{"compound": "Ni2InBiO6", "space_group": "R3, no. 146", "method": "PET-OMat-S (machine-learned potential)", "atomic volume [Å^3/atom]": 12}
{"compound": "CsCl-type HgLa", "space_group": "Pm-3m, no. 221", "experimental value": "volume 28.25 Å³/atom (diffraction)", "method": "DFT (PBEsol)", "atomic volume [Å^3/atom]": 28}